Simulation summary

As measured, the (110) surface of InP (F-43m) has an electron affinity of 4.4 eV ((110) face, derived from the photoelectric threshold). We ran r²SCAN on the (110) facet of indium monophosphide (thickness t = 4.2 Å) and found that its electron affinity is 3.53 eV. When a (110) film of LiAlF4 (about 9 Å thick, with Cl for the outermost F) is calculated with GGA-PBE, the electron affinity is 2.79 eV. When a sheet of SnGePI in Pmn21 (2 layers) is calculated with rev-vdW-DF2, the electron affinity is 4.39 eV. When the (110) facet of chalcopyrite silver selenogallate (thickness t = 6.4 Å) is calculated with AM05, the electron affinity is 4.10 eV.